With DFT-PBE, we obtain for delafossite CuInO2 [R-3m] a volume of 14.1 Å³/atom. When it is measured, the volume is 13.60 Å³/atom (diffraction). With SevenNet-0 (machine-learned potential), we obtain for Ti2RuIrO8 [Cmm2] (-2% uniaxial strain along [010]) a volume of 10.9 Å³/atom. With PET-OMAD-S (machine-learned potential), we obtain for BaCuRuAs2 [I-4m2] a volume of 20.6 Å³/atom. With DFT-r2SCAN, we obtain for Hf4TiC2N3 [R3m] (+0.75% uniaxial strain along [0001]) a volume of 11.6 Å³/atom. Calculations on C2Mo3N2Nb [P3m1] (uniaxial strain ε = -1.6% along [11-20]) with MACE-MPA-0 (machine-learned potential) yield a volume of 10.4 Å³/atom. With optB88-vdW, we obtain for hcp Y [P63/mmc] a volume of 31.9 Å³/atom. As measured, it has a volume of 33.18 Å³/atom (diffraction). Calculations on Al3Co [Imm2] with WC yield a volume of 13.7 Å³/atom. With DFT-PBEsol, we obtain for C3Hf4N [Cmmm] a volume of 12.0 Å³/atom. With MACE-MPA-0 (machine-learned potential), we obtain for Mg6CoNi2 [P2] a volume of 17.3 Å³/atom. Calculations on tetragonal Ruddlesden-Popper Hf2O7Sr3 [I4/mmm] (uniaxial strain ε = -1% along [110]) with DFT-PBEsol yield a volume of 14.4 Å³/atom. Calculations on LiNa5Se6 [P-62m] (external pressure of 6 GPa) with PET-MAD-S 1.6 (machine-learned potential) yield a volume of 21.1 Å³/atom. Calculations on C8Hf5Nb3 [P4/mmm] (50% unlike-species pairs, P4/mmm ordering) with SevenNet-l3i5 (machine-learned potential) yield a volume of 12.1 Å³/atom. Calculations on hafnium(IV) selenide [P4_2/mnm] with PET-OMat-S+D3(BJ) (machine-learned potential) yield a volume of 25.5 Å³/atom. Calculations on CoCu5Ni4 [P-6m2] (external pressure of 5 GPa) with DFT-PBEsol yield a volume of 10.6 Å³/atom. Calculations on ScCu3In2O6 [C2/m] (+1.5% uniaxial strain along [010]) with SevenNet-l3i5 (machine-learned potential) yield a volume of 13.9 Å³/atom. With vdW-DF-cx, we obtain for AlGa2Sb3 [C222_1] a volume of 29.7 Å³/atom. With DFT-r2SCAN, we obtain for BaO6PbZr2 [Pmm2] (+1% biaxial strain parallel to (001)) a volume of 15.0 Å³/atom. Calculations on WS2 [P63/mmc] (+2.4% biaxial strain in the (0001) plane) with PET-OMat-S+D3(BJ) (machine-learned potential) yield a volume of 18.3 Å³/atom. Experiment gives unstrained WS2 (P63/mmc) a volume of 17.68 Å³/atom (diffraction). Calculations on Ga3In2N5 [R3m] with SevenNet-l3i5+D3(BJ) (machine-learned potential) yield a volume of 13.2 Å³/atom. With DFT-r2SCAN, we obtain for BGaP2 [R3m] (-3% biaxial strain parallel to (0001)) a volume of 15.0 Å³/atom. Calculations on Sn2Si4C5Ge [Cm] with DFT-r2SCAN yield a volume of 13.6 Å³/atom. With PET-OMAD-S (machine-learned potential), we obtain for Hf3O8Zr [P-42m] (-1.5% biaxial strain parallel to (001)) a volume of 10.7 Å³/atom. Calculations on AlBi2O6Ti [P4/mmm] with DFT-PBE yield a volume of 11.8 Å³/atom. Calculations on metallic silver [Fm-3m] with SevenNet-l3i5 (machine-learned potential) yield a volume of 18.1 Å³/atom. In the lab, it shows a volume of 16.87 Å³/atom (diffraction).